Calculated properties

When orthorhombic Li$_{2}$O$_{5}$Sn$_{2}$ in Ccc2, orthorhombic is calculated with PBEsol, the density is 4.048 g/cm³, the mean distance to the nearest neighbour is 1.936 Å, the lattice constant a is 6.246 Å, the lattice constant b is 16.63 Å, the lattice constant c is 5.234 Å and the mean distance from the Sn site to its 4 nearest neighbours is 1.963 Å. We ran PBE on rhombohedral Cu$_{6}$MnO$_{8}$ in R$\bar{3}$m, rhombohedral (on the lattice of Ni6MnO8) and found that its mean distance to the nearest neighbour is 1.946 Å and its mean distance from the Cu site to its 6 nearest neighbours is 2.089 Å. We ran PBE on zinc blende InP and found that its shear modulus (Hill average) is 31.75 GPa, its Young's modulus (Hill average) is 80.81 GPa, its elastic constant C11 is 87.10 GPa, its elastic constant C12 is 45.33 GPa and its elastic constant C44 is 42.04 GPa. In the lab, InP (F-43m) shows a shear modulus of 34.3 GPa (isotropic average of measured elastic constants), a Young's modulus of 86 GPa, a C11 of 102.2 GPa (zinc blende, 300 K), a C12 of 57.6 GPa (cubic ZnS structure) and a C44 of 45.6 GPa. We ran PBE on tetragonal FeNi$_{3}$ in I4/mmm, tetragonal and found that its lattice constant a is 3.541 Å, its lattice constant c is 7.079 Å, its density is 8.679 g/cm³, its mean distance to the nearest neighbour is 2.503 Å, its shortest distance from Fe to its first shell of neighbours is 2.503 Å and its longest distance from Fe to its first shell of neighbours is 2.504 Å.